First-principles data

crystal & symmetry & case & functional & remark & result & experimental value \\
\hline
tetragonal Ba2GeSb4S10 & P4_2/mbc & aluminum on the germanium site & HSE06 hybrid DFT & - & ε(+/0) − Ev 0.00 eV; Ec − ε(+/0) 1.85 eV; ε(0/−) − Ev 0.03 eV; Ec − ε(0/−) 1.83 eV & - \\
orthorhombic AgGaTeSe & I2_12_12_1 & (1 1 0)-oriented surface, top layer AgGaTe2, then Se, from the bulk band edges & r²SCAN+rVV10 & - & E_vac − E_VBM 5.38 eV & - \\
rutile SnO2 & P42/mnm & Nb on Sn's site next to a vacancy of O & r2SCAN meta-GGA & at or just beyond a band edge in HSE06 & ε(+/0) − Ev 2.36 eV & - \\
tetragonal UPS & P4/nmm & - & r2SCAN meta-GGA & - & total magnetic moment per atom 0.85 μB/atom & saturation moment per atom = 0.3467 μB (5 K, spontaneous moment from easy-axis magnetisation) \\
Cu6TaNbSe8 & F-43m & W on Ta's site, in the growth that favours it most & r²SCAN with HSE06 band edges & further charges may be stable & defect formation energy of the +1 charge state for EF at the valence band edge -0.85 eV; defect formation energy of the -1 charge state for EF at the valence band edge 2.89 eV & - \\
Ni4GeSi3 & Pm & (10-1) surface, ending in half a plane of Si over Si and Ni & r2SCAN meta-GGA & - & vacuum work function 4.86 eV & - \\
orthorhombic Sc3Sb2Se & Immm & (0 1 1)-oriented surface, top layer a half-occupied layer of Se, then Sc & r2SCAN meta-GGA & - & E_surf 0.85 J/m2 & - \\
alpha-zinc pyrovanadate & - & native zinc interstitial & r²SCAN with HSE06 band edges & further charges may be stable & emission bandwidth at 300 K for hole capture by a center of charge +1 0.60 eV & - \\